crystal  space group  system  functional  remark  result  measured
Pd6NbMg  P4/mmm  -  SG4  -  electronic DOS in a window of about ±0.2 eV centered on the Fermi energy 0.451 states/eV per atom  -
titanium(IV) oxide (TiO2)  Pna21  +2% strain applied along the [010] axis  hybrid DFT (HSE06)  -  computed energy gap 4.9 eV  unstrained TiO2 (phase not stated): band gap 3.2 eV (pure)
AlNiAuTi  F-43m  -  HSE12s  -  electronic DOS in a window of about ±0.2 eV centered on the Fermi energy 0.406 states/eV per atom; mean Fermi speed 5.409 10⁵ m/s  -
ZnIrBa2O6  Fm-3m  pressure: 6 GPa  DFT (r2SCAN)  not the ground state; without LO-TO splitting  highest Γ-point phonon frequency 767 cm^-1  -
LuTeH  P-6m2  -  DFT (PBEsol)  -  stiffness matrix element C33 161.7 GPa; stiffness matrix element C44 74.73 GPa; Poisson's ratio (Voigt–Reuss–Hill average) 0.189; polycrystalline longitudinal sound velocity 4.136 km/s; transverse sound velocity vt of the polycrystalline aggregate 2.561 km/s; Debye temperature from elastic constants 323.6 K  -
HfZr3W4N4  I4mm  -  DFT (r2SCAN)  -  volumetric mass density 12.79 g/cm3; average distance from each atom to its closest neighbor 2.218 Å; cell length a 4.552 Å; c 15.59 Å; avg. 1NN shell distance (W site) 2.186 Å  -
Al3GaN4  R-3m  +0.75% strain applied along the [1-100] axis  DFT (r2SCAN)  -  computed energy gap 3.8 eV  Al0.75Ga0.25N (alloy, wurtzite, P63mc): band gap 5.25 eV (film, 300 K, deep-UV photoluminescence)
Al8NiTi2  P4/mmm  -  hybrid DFT (HSE06)  -  computed energy gap 0.0 eV  -
IrCsS2  P63/mmc  -  DFT (r2SCAN)  without LO-TO splitting  highest Γ-point phonon frequency 343 cm^-1  -
Cs2SeSO5  P1  -  hybrid DFT (HSE06)  without LO-TO splitting  highest Γ-point phonon frequency 1137 cm^-1  -
LaLuCu2O2Te2  P4mm  -  WC  -  computed lowest direct band-gap energy E_dir 1.141 eV  -
ZnYAsO  R-3m  -  hybrid DFT (HSE06)  -  computed lowest direct band-gap energy E_dir 1.515 eV  ZnYAsO (P4/nmm): band gap 1.9 eV (optical)
Ac4N2S3  C2/m  -  DFT (PBEsol)  -  cell length a 14.13 Å; lattice parameter b 4.180 Å; c 10.82 Å; volumetric mass density 7.013 g/cm3; average distance from each atom to its closest neighbor 2.596 Å; conventional unit cell angle β 130.1 deg  -
Pd4InCa3  Im-3m  -  DFT (PBEsol)  -  cell volume per atom 19 Å³ per atom  -
CuAu-ordered copper aluminum selenide  -  -  DFT (PBEsol)  without LO-TO splitting  highest Γ-point phonon frequency 383 cm^-1  -
orthorhombic zirconium(IV) molybdate  -  ε_biax = +1.6% in the (001) plane  DFT (r2SCAN)  -  lowest q = 0 optical phonon frequency ν_opt (minus sign if imaginary) 38.80 cm^-1; mean electronic dielectric constant ε∞ 3.406; n∞ (orientational average) 1.845  -
Al3CoRu2  P-3m1  -  v2-sregTM  -  electronic DOS in a window of about ±0.2 eV centered on the Fermi energy 0.658 states/eV per atom  -
Y4OS3  Cmmm  -  DFT (PBEsol)  -  enthalpy of formation -2.3 eV per atom  -
tetragonal yttrium oxide fluoride  P4/nmm  -  DFT (LDA)  -  computed energy gap 5.1 eV  YOF (R-3m): band gap 7.2 eV (powder)
In2Ga2Sb3As  P3m1  -  optB86b-vdW  -  cell volume per atom 31 Å³ per atom  -
Ca3Sn  Pm-3m  -  HISS  -  cell volume per atom 32 Å³ per atom  -
YNaAs2O7  C2  +2% strain applied along the [100] axis  DFT (r2SCAN)  -  elastic strain energy 1.565 meV per atom; stress along the uniaxial loading direction (positive for tension) 1.735 GPa  -
stannite-type ZnCu2GeTe4  -  -1.5% strain applied along the [110] axis  DFT (PBEsol)  without LO-TO splitting  highest Γ-point phonon frequency 223 cm^-1  -
IrHfLiGe  F-43m  under +4.5% shear between [001] and [110]  DFT (PBEsol)  -  elastic strain energy 10.26 meV per atom; shear component of the stress tensor 4.923 GPa  -
RbMgBiCl6  P312  -  PET-OMAD-S (machine-learned potential)  -  cell volume per atom 32 Å³ per atom  -
selenious anhydride (SeO2)  Pmc21  -  PET-OMat-S+D3(BJ) (machine-learned potential)  without LO-TO splitting  highest Γ-point phonon frequency 885 cm^-1  -
Rb4CsI4Cl  Immm  -  DFT (PBEsol)  -  mh* (harmonic average over directions) 1.215 m0; Voigt–Reuss–Hill shear modulus 5.50 GPa; Hill Young's modulus EH 14.16 GPa; frequency of the highest optical mode at Γ in the computed cell 103.3 cm^-1; CsRb4I5–CsRb4Cl5 mixing energy (Immm endmembers as reference) 11.95 meV per atom; Poisson's ratio (Voigt–Reuss–Hill average) 0.288  -
CaZrSe2  P63/mmc  -  DFT (PBEsol)  -  cell volume per atom 22 Å³ per atom  -
Rb2TeBr4  I4/mmm  -  DFT (LDA)  -  Voigt–Reuss–Hill shear modulus 8.37 GPa; Hill Young's modulus EH 21.05 GPa; stiffness matrix element C11 31.26 GPa; stiffness matrix element C12 9.74 GPa; stiffness matrix element C13 7.90 GPa  -
GaAl2BP4  R3m  -  DFT (r2SCAN)  -  cell length a 3.711 Å; c 36.83 Å; volumetric mass density 2.931 g/cm3; average distance from each atom to its closest neighbor 2.219 Å  -
GaInLi2S4  I-4  -  SCAN+rVV10  -  computed energy gap 3.1 eV  -
MgYZnGa  F-43m  on the lattice of MgYAuGa  DFT (r2SCAN)  -  average distance from each atom to its closest neighbor 2.979 Å; Zn-site bond length averaged over the 8 nearest neighbours 2.979 Å  -